Computed values

| Crystal | Space group | Case | Theory | Remark | Result | experiment |
|---|---|---|---|---|---|---|
| HgZnSTe | R3m, #160 | - | LDA | doubtful: it includes the strain energy of another functional's geometry | formation energy -0.29 eV per atom | - |
| CdHg5Se6 | C2 | - | LDA | doubtful: it relaxed to a cell whose proportions differ from the given one's by over 8% | formation energy -0.30 eV per atom | - |
| Ba<sub>2</sub>ZrTiO<sub>6</sub> | P4/mmm, #123 | - | HSE06 | - | calculated E<sub>g</sub>^dir 3.490 eV | - |
| B3 AgBr | - | - | PBEsol | - | crystallographic density D<sub>x</sub> 5.385 g/cm³; mean nearest-neighbour distance 2.659 angstrom; unit cell dimension a 6.141 angstrom; average distance from the Ag site to its 4 nearest neighbors 2.659 angstrom | AgBr (face centered cubic, Fm-3m): density = 6.47 g/cm³ |
| CsY2CuS4 | Cmcm | - | r2SCAN+rVV10 | - | electron band mass 0.64 m₀ | - |
| Na2MgHg | P63/mmc | - | RPBE | - | atomic volume 29.2 Å³/atom | - |
| BaFeCoAs<sub>2</sub> | I-4m2, #119 | -1% biaxial strain parallel to (001) | PBE | - | DOS near E<sub>F</sub> (about ±0.2 eV) 0.560 states/eV per atom; elastic strain energy 1.887 meV/atom; avg. in-plane stress (+ = tension) -1.475 GPa | - |
| NbW<sub>2</sub>MoS<sub>8</sub> | P-6m2, #187 | - | rVV10 | - | atomic volume 18.9 Å³/atom | - |
| CoSi | P6<sub>3</sub>/mmc, #194 | - | PET-OMat-S (machine-learned potential) | - | formation energy -0.37 eV per atom | CoSi (P213): formation enthalpy = -100 kJ/mol (298 K) |
| HfO<sub>2</sub> | P4<sub>2</sub>/nmc, #137 | ε_[001] = -2.4%, uniaxial | MACE-MPA-0+D3(BJ) (machine-learned potential) | - | atomic volume 10.8 Å³/atom | unstrained HfO2 (P21/c): volume = 11.53 Å³/atom (diffraction) |
| Ta<sub>2</sub>Mo<sub>4</sub>CN<sub>5</sub> | P3m1, #156 | +1% biaxial strain parallel to (0001) | MACE-MPA-0 (machine-learned potential) | - | atomic volume 10.6 Å³/atom | - |
| K5AgTe3 | P-62m | on the lattice of K5AgSe3 | r2SCAN | - | calculated E<sub>g</sub>^dir 1.825 eV | - |
| orthorhombic BaTiO<sub>3</sub> | - | - | PBE | - | longest Ti bond length in the first coordination shell 2.252 angstrom | - |
| AsBaCeNaO₆ | F4̄3m | -3% biaxial strain in the (001) plane | PBEsol | - | crystallographic density D<sub>x</sub> 6.078 g/cm³; mean nearest-neighbour distance 2.054 angstrom; shortest Ba nearest-neighbour distance 2.795 angstrom; longest Ba bond length in the first coordination shell 2.864 angstrom; (001) out-of-plane strain 1.862 % | - |
| LiIrAl<sub>2</sub> | Fm-3m, #225 | - | PW91 | - | DOS near E<sub>F</sub> (about ±0.2 eV) 0.391 states/eV per atom; average v<sub>F</sub> 7.625 10⁵ m/s | - |
| Sr<sub>2</sub>NiWO<sub>6</sub> | P4/mbm, #127 | - | PBEsol | - | spin polarization near E<sub>F</sub> -44.17 %; largest atomic spin magnetic moment 0.704 μB; energy difference ΔE with respect to the I4/m ordered configuration 81.40 meV/atom | Sr2NiWO6 (I4/m): ordered moment = 1.9 μB (for Ni, give or take 0.2, at 1.5 K, by neutron diffraction, on a powder) |
| Bi<sub>2</sub>RuTiO<sub>6</sub> | R-3, #148 | - | PBEsol | - | crystallographic density D<sub>x</sub> 9.294 g/cm³; mean nearest-neighbour distance 2.058 angstrom; unit cell dimension a 5.717 angstrom; unit cell dimension c 12.55 angstrom; average distance from the Ti site to its 6 nearest neighbors 1.967 angstrom | - |
| ordered Zr<sub>0.25</sub>Ti<sub>0.75</sub>O<sub>2</sub> | C222, #21 | under uniaxial strain of +1.5% in the [010] direction, other dimensions fixed | PBE | - | electron band mass 0.71 m₀ | - |
| GaAlAs2 | Pmn21 | - | SevenNet-l3i5+D3(BJ) (machine-learned potential) | - | atomic volume 22.9 Å³/atom | - |
| ordered Mg<sub>0.5</sub>Zn<sub>0.5</sub>O | R-3m, #166 | - | PBE | - | Voigt–Reuss–Hill shear modulus 101.7 GPa; Young's modulus (Voigt–Reuss–Hill average) 255.4 GPa; energy per atom referenced to the R3m structure -47.69 meV/atom | - |
| MgZn4S5 | R3m | +1.5% biaxial strain in the (0001) plane | r2SCAN | - | elastic strain energy 4.075 meV/atom; avg. in-plane stress (+ = tension) 2.114 GPa | - |
| In<sub>3</sub>GaAs<sub>2</sub>Sb<sub>2</sub> | Cm, #8 | +1.2% biaxial strain parallel to (010) | PBEsol | - | elastic strain energy 2.317 meV/atom; avg. in-plane stress (+ = tension) 1.198 GPa | - |
| WTiNb₂O₈ | Pm, #6 | -1% uniaxial strain along [001] | PBEsol | - | DOS near E<sub>F</sub> (about ±0.4 eV) 0.475 states/eV per atom; elastic strain energy 0.535 meV/atom; uniaxial stress (tension positive) -1.396 GPa | - |
| HfSiC<sub>2</sub> | R3m, #160 | - | PET-OMat-S (machine-learned potential) | - | lowest zone-center optical phonon frequency (negative if imaginary) 127.6 cm-1 | - |
| fluorite-type CoSi<sub>2</sub> | Fm-3m, #225 | under uniaxial strain of +3% in the [110] direction, other dimensions fixed | GFN1-xTB (tight binding) | - | elastic strain energy 8.917 meV/atom; uniaxial stress (tension positive) 6.599 GPa | - |
| GeSi<sub>2</sub>O<sub>6</sub> | C222, #21 | -2.25% biaxial (001) strain at constant perpendicular cell length | HSE06 | - | calculated electronic band gap 6.72 eV | - |
| SrPbTi<sub>2</sub>O<sub>6</sub> | P4/mmm, #123 | +2% biaxial (001) strain at constant perpendicular cell length | LDA | - | electron band mass 0.61 m₀ | - |
| rhombohedral Al₂GaInSe₆ | R3 | - | SCAN | - | electron band mass 0.08 m₀ | - |
| defect chalcopyrite HgGa<sub>2</sub>Se<sub>4</sub> | - | - | HSE06@PBE | - | calculated E<sub>g</sub>^dir 1.769 eV | smallest direct gap = 1.95 eV (thiogallate, 300 K, optical) |
| Sc4Co4Zn3In | Amm2 | - | PBE | - | largest atomic spin magnetic moment 1.190 μB | - |
| RhBi | P63/mmc | on the lattice of PtBi | CHGNet 0.3.0 (machine-learned potential) | - | lowest zone-center optical phonon frequency (negative if imaginary) -33.37 cm-1 | - |
| YAuOTe | P3m1, #156 | - | LAK | - | DOS near E<sub>F</sub> (about ±0.2 eV) 0.271 states/eV per atom; average v<sub>F</sub> 3.076 10⁵ m/s | - |